First-principles data

[GW (G0W0 from LDA)] F4 Sc1 Tl1 in P4/mmm: theoretical E_gap = 7.28 eV
[rev-vdW-DF2] Hf1 Nb1 O8 Ti2 in Pmmm, external pressure of 4 GPa: volume = 11.2 Å^3/atom
[rev-vdW-DF2] Cd1 Se1 Sn1 Te1 in Pmn2_1, lattice fixed to that of SnGeSeTe: mean NN distance = 2.792 angstrom, mean Cd-site bond distance (CN = 3) = 3.002 angstrom
[DFT (PBE)] N2 Nb1 V1 in P3m1: lattice parameter a = 3.106 angstrom, c-axis lattice parameter = 5.726 angstrom, D_calc = 5.967 g cm⁻³, mean NN distance = 1.909 angstrom
[DFT (PBE)] Ge2 Hf1 Si2 Ti3 in Pm, uniaxial strain ε = -2.4% along [100]: electronic DOS in a window of about ±0.2 eV centered on the Fermi energy = 0.291 states/eV per atom, ΔE vs. the undeformed cell = 7.183 meV per atom, σ_uniaxial (tensile > 0) = -5.940 GPa
[DFT (PBE)] tetragonal germanium disulphide in I-42d: theoretical E_gap = 2.52 eV; vs measured: GeS2 (phase not stated): band gap = 3.4 eV
[PBEsol+D4] Se (elemental selenium) in P3_121: elastic constant C33 = 118.7 GPa, elastic constant C44 = 49.83 GPa, ν_VRH = 0.226; vs measured: C33 = 83.6 GPa (at room temperature, on a single crystal), C44 = 18.3 GPa (single crystal), Poisson's ratio = 0.27
[rSCAN] IrNiSi2 in Pmn21, +3% biaxial strain in the (001) plane, other dimensions held: electronic DOS in a window of about ±0.2 eV centered on the Fermi energy = 0.172 states/eV per atom
[rSCAN] TiO2 (titanium(IV) oxide) in Fd-3m: theoretical E_gap = 3.99 eV; vs measured: TiO2 (phase not stated): band gap = 3.0 eV (298 K)
[DFT (PBEsol)] YAlO3 (yttrium monoaluminate) in P6_3/mmc, lattice fixed to that of InAlO3: directionally averaged hole effective mass (harmonic mean) = 1.220 m_0
[DFT (r2SCAN)] rutile zinc(II) fluoride in P4_2/mnm: volume = 11.6 Å^3/atom; vs measured: volume = 11.56 Å³/atom (293 K, diffraction)
[DFT (PBEsol)] Ca2TiGeN4 in I-4, -1% biaxial strain in the (001) plane: ε_zz (z normal to the (001) plane) = 2.286 %
[DFT (r2SCAN)] Nb1 O4 V1 in I-4m2: magnetic moment per atom = 0.33 μB/atom
[GFN1-xTB (tight binding)] GeSi2N4 in P21/m, -3% biaxial strain in the (001) plane, other dimensions held: ΔE vs. the undeformed cell = 27.96 meV per atom, ⟨σ_∥⟩ (tension positive) = -13.45 GPa
[SCAN] KCrSe2 in R-3m, +1.5% biaxial strain in the (0001) plane: maximum local spin moment = 3.162 μ_B
[SevenNet-l3i5 (machine-learned potential)] As1 Ba1 Mg1 in I4/mmm: formation energy from the elements = -0.42 eV/atom
[PBE+D3(BJ)] C1 Ge2 O2 in I-4m2, -2.4% biaxial strain parallel to (001), zero out-of-plane strain: frequency of the lowest Γ-point optical mode (negative values denote imaginary frequencies) = 168.2 1/cm, average ε_∞ = 4.938
[PW91] Ge2 Ir1 Mo1 in P2_1, biaxially strained by -0.8% in the (001) plane: electronic DOS in a window of about ±0.2 eV centered on the Fermi energy = 0.630 states/eV per atom
[vdW-DF] Ir4Cd in R-3m, -0.75% biaxial strain in the (0001) plane: volume = 15.8 Å^3/atom
[DFT (PBE)] Al2 B1 P4 Sc1 in P3m1: D_calc = 2.461 g cm⁻³, mean NN distance = 2.252 angstrom, lattice parameter a = 3.743 angstrom, c-axis lattice parameter = 12.99 angstrom, P-site bond distance averaged over the first neighbor shell = 2.317 angstrom
[LAK] PdNi3 in R-3m, spins ferromagnetic: electronic DOS in a window of about ±0.4 eV centered on the Fermi energy = 0.733 states/eV per atom, spin polarisation in the vicinity of the Fermi level = -62.26 %, maximum local spin moment = 1.077 μ_B
[PET-MAD-S 1.6 (machine-learned potential)] Cu3 Mg1 S3 Se1 in Pm: volume = 19.3 Å^3/atom
[DFT (LDA)] ordered Zn0.25Mg0.75O in P4mm: formation energy from the elements = -2.04 eV/atom
[DFT (PBE)] C1 N1 Ta2 in P-6m2, uniaxial strain ε = +1.2% along [0001]: ⟨ε_⊥⟩ = -0.190 %